First-principles data

Within DFT-LDA, Cd₂MnNiO₄ in P3m1 (1:1 superlattice) (remark: not the ground state) is found to have a spin polarization near E_F of -30.40 %.
Within PBE+D3(BJ), a nanosheet of In₂SeS (parallel-stacked bilayer, Se on top of S) is found to have an a of 3.933 Å, an average nearest-neighbor distance ⟨d_NN⟩ of 2.593 Å, a thickness between the outermost atoms of 14.22 Å and an interlayer separation d (center to center) of 8.937 Å.
Within r2SCAN+D3(BJ), a nanosheet of InGaS₂ (2L, θ = 180°, S atop In) (remark: doubtful) is found to have an ionization potential of 6.64 eV.
Within Tersoff (force field), 2H-Ge is found to have a volume per atom of 22.6 Å^3/atom. In experiments on Ge (Fd-3m), the volume is 22.64 Å³/atom (298 K, diffraction).
Within HSE06@PBE, a nanosheet of Ga₂SeS (parallel-stacked bilayer, S on top of Se) is found to have a computed E_g of 2.67 eV.
Within DFT (PBEsol), Fe₂CuNi in P4/mmm is found to have a density of states N(E) averaged over approximately E_F ± 0.4 eV of 0.835 states/eV per atom, a spin polarization near E_F of -50.98 % and a maximum site-projected spin moment of 2.662 Bohr magnetons.
Within PBE+D3(BJ), HfZrS₂Te₂ in Pm is found to have a crystal density of 6.464 g cm⁻³, an average nearest-neighbor distance ⟨d_NN⟩ of 2.646 Å, an a of 6.232 Å, a b of 3.745 Å, a c-axis length of 6.483 Å and a conventional unit-cell parameter β of 90.01 °.
Within DFT (PBE), TaNbCN in P3m1 (2:2 superlattice) is found to have a density of states N(E) averaged over approximately E_F ± 0.4 eV of 0.377 states/eV per atom.
Within r2SCAN meta-GGA, Mg₃Sb₂P₄ in P-43m is found to have a formation enthalpy of -0.15 eV/atom.
Within PBE+D3, Na₂GeO₃ in Cmc2₁ is found to have a formation enthalpy of -1.88 eV/atom.
Within TPSS, YOCl in P4/nmm is found to have a computed E_g of 5.10 eV.
PtRuNi₂Si₂Ge₂ in Pm (1:1 superlattice) was studied in PET-OMat-S (machine-learned potential), where its incompressibility equals 156 GPa.
NaLiSb2Se4 in Pmm2 (3 + 3 superlattice) was studied in r2SCAN meta-GGA (remark: doubtful: differences from other cells or methods may come from unequal k-meshes, smearings or other settings), where its average nearest-neighbor distance ⟨d_NN⟩ equals 2.795 Å.
Within GLLB-SC, Mg₂Zn₂S₃Se in Cm (2:2 superlattice) is found to have a computed E_g of 4.08 eV.
A sheet of InSe (two layers, turned 180°, Se over Se) was studied in PBE+D4, where its electron affinity (EA) equals 4.53 eV.
Within DFT (PBE), ZrTaW in Imma is found to have a density of states N(E) averaged over approximately E_F ± 0.4 eV of 0.723 states/eV per atom.
Ta₄NbVN₆ in P-6 (2:2 superlattice) was studied in r2SCAN meta-GGA (remark: doubtful: it includes the strain energy of another functional's geometry), where its formation enthalpy equals -1.28 eV/atom.
HfVO₄ in P-42₁m (2:2 superlattice) was studied in DFT (PBEsol), where its volume per atom equals 11.1 Å^3/atom.
Within rev-vdW-DF2, Y₂Ir₂MgAl in Pmma (1:1 superlattice) (remark: doubtful: it includes the strain energy of another functional's geometry) is found to have a formation enthalpy of -0.68 eV/atom.
LaPd₂GaSb in P4/nmm (1:1 superlattice) was studied in optB88-vdW, where its computed E_g equals 0.00 eV.
Mn₆Hg₂CN in P4/mmm was studied in DFT (PBE), where its formation enthalpy equals 0.00 eV/atom.
Within rSCAN, Zr₄C₂SeS in P-6m2 (1:1 superlattice) is found to have a density of states N(E) averaged over approximately E_F ± 0.4 eV of 0.237 states/eV per atom.
HfZrN in Cmmm (1 + 1 superlattice) was studied in DFT (PBEsol), where its computed E_g equals 0.00 eV.
Within DFT (PBE), CsSc₂CAs in P4mm (remark: doubtful) is found to have a harmonic average of the effective mass of holes over crystal directions of 0.995 mₑ.
A nanosheet of WSSe was studied in vdW-DF-cx, where its computed E_g equals 1.85 eV.
Within MACE-MPA-0+D3(BJ) (machine-learned potential), CaBrCl in P2/m (1 + 1 superlattice) is found to have a volume per atom of 29.9 Å^3/atom.
Within r2SCAN+rVV10, Eu₂SeTe in P4/mmm is found to have a density of states N(E) averaged over approximately E_F ± 0.4 eV of 0.714 states/eV per atom, a spin polarization near E_F of 82.61 % and a maximum site-projected spin moment of 6.533 Bohr magnetons.
Within DFT-LDA, Co₄NiPtCu₂ in P2/m (1:1 superlattice) (remark: doubtful: it includes the strain energy of another functional's geometry) is found to have a formation enthalpy of 0.11 eV/atom.
Within MACE-MPA-0 (machine-learned potential), Ta2Zr2Si3Ge in Pm (remark: doubtful: it relaxed to a cell whose proportions differ from the given one's by over 8%) is found to have an incompressibility of 124 GPa.
CoIr in P-3m1 (2:2 superlattice) was studied in r2SCAN meta-GGA, where its density of states N(E) averaged over approximately E_F ± 0.4 eV equals 0.967 states/eV per atom, its spin polarization near E_F equals -9.71 % and its maximum site-projected spin moment equals 1.929 Bohr magnetons.
A nanosheet of BiSbSeTe₂ was studied in PBEsol+D3 (remark: doubtful), where its ionization potential equals 4.99 eV.
Within DFT (PBEsol), NaAgIn₂Se₄ in I-4 (1:1 superlattice) is found to have a formation enthalpy of -0.56 eV/atom.